According to PET-OMAD-S (machine-learned potential), Y₆InAlN₈ (space group P4̄2m, no. 111) has a Hill-averaged shear modulus G_H of 32.95 GPa, a Hill-averaged Young's modulus of 90.69 GPa, a single-crystal elastic constant C11 of 161.2 GPa, a single-crystal elastic constant C12 of 105.0 GPa, a single-crystal elastic constant C13 of 110.1 GPa and a single-crystal elastic constant C33 of 132.1 GPa.

According to r2SCAN, Ba4FeVO8 (space group Cmmm) has a largest atomic spin magnetic moment of 4.070 Bohr magnetons.

At the PBEsol level, Sr2RuNbO6 (space group I4/m) shows an average volume per atom of 12 Å3/atom.

According to r2SCAN, AuCu3-type ThSn₃ (-1% (001) biaxial strain) (remark: doubtful) has an avg. Fermi velocity v_F of 5.996 10⁵ m/s.

According to PBEsol, BaFe₂S₃ (space group Cmcm, no. 63) has an average volume per atom of 19 Å3/atom.

At the vdW-DF-cx level, GeSc4Te7 (space group P-3m1) (+1.6% biaxial strain in the (0001) plane, other dimensions held) shows a hole effective mass m_h* harmonically averaged over directions of 0.456 m0, a strain-induced change in total energy of 4.584 meV atom⁻¹ and a half-trace of the in-plane stress tensor (compression negative) of 1.409 GPa.

At the MACE-MPA-0 (machine-learned potential) level, HfZrNb₂O₈ (space group P2/m, no. 10) shows a formation energy from the elements of -3.0 eV per atom.

According to PBEsol, LaScAl₂O₆ (space group Imm2, no. 44) has a m_e* of 1.60 m0.

According to PBEsol, indium phosphide (InP) (+1.6% [001] uniaxial strain) (remark: without LO-TO splitting) has a highest Γ-point phonon frequency of 296 cm^-1. Experiment gives unstrained InP (zincblende, F-43m) a highest zone-centre phonon of 308.2 cm⁻¹ (4.2 K, quoted from earlier work).

At the PBE+D3(BJ) level, a 2D slab of CaHgCl₄ shows an E_vac − E_VBM of 7.9 eV.

At the PBEsol level, a 2D slab of germanium selenide (GeSe) (+1.5% uniaxial strain along the shortest lattice vector) shows an E_vac − E_VBM of 4.4 eV.

According to PBEsol, PbCaSb₄O₁₂ (space group P3̄1m, no. 162) (+1% [11̄00] uniaxial strain) has an average volume per atom of 14 Å3/atom.